PBE run on ZnCdIn4O8 in F-43m finished: electron effective mass = 0.16 electron masses
PBEsol run on (11-20)-oriented Al3PAs2 surface in P3m1, No. 156, 7.9-Å-thick slab finished: ionization energy = 5.51 eV
rev-vdW-DF2 run on WC in R3m, No. 160, neutral interstitial C, in the carbon-rich limit, using a cell of 28 atoms finished: formation energy = 4.51 eV
PBEsol run on (11-20)-oriented SrZrO2 surface in R3m, No. 160, 7.3-Å-thick slab finished: surface energy = 0.49 J/m²
PBEsol run on ordered Al0.5Ga1.5NP in Pm, No. 6 finished: bulk modulus = 119 GPa
r²SCAN run on Au2O3 in Fdd2, No. 43 finished: lattice constant a = 10.56 Å, lattice constant b = 12.89 Å, lattice constant c = 3.902 Å, density = 11.05 g/cm³, mean distance to the nearest neighbour = 1.984 Å, shortest distance between two atoms = 1.964 Å; vs lab value: a = 10.52, b = 12.827, c = 3.838 Å (diffraction, on the paper's own axes), density 10.61 g/cm³
PBE run on WTi3N4 in P-3m1, No. 164, neutral missing N atom (next to 6 Ti), 32-site supercell, all Δμ = 0 relative to the elemental phases (remark: doubtful: it includes the strain energy of another functional's geometry) finished: formation energy = 3.44 eV
PBE run on HfNb3C4 in R-3m, No. 166, Zr replacing Hf, site fraction 1/4 finished: density of states within about 0.4 eV of the Fermi level = 0.336 states/eV per atom
PBE run on (001)-oriented BaAgO2 surface in Cmcm, No. 63, 8.7-Å-thick slab finished: mean distance to the nearest neighbour = 2.204 Å, distance between the film's outermost nuclei = 6.859 Å, shortest distance between two atoms = 2.037 Å
WC run on Cs2TiPCl in P-6m2, (11-20) surface, 8.5 Å film finished: density of states within about 0.2 eV of the Fermi level = 0.493 states/eV per atom, spin polarisation near the Fermi level = 1.83 %, largest spin moment on one atom = 0.533 μB
MACE-MPA-0 (machine-learned potential) run on (11-20)-oriented Ti4C3N surface in R-3m, No. 166, 4.5-Å-thick slab finished: surface energy = 3.41 J/m²
PBE run on SiC in R-3m, (11-20) surface, 9.3 Å film finished: surface energy = 2.37 J/m²; vs lab value: SiC (phase not stated): mean surface energy 2.8 J/m² (ceramic)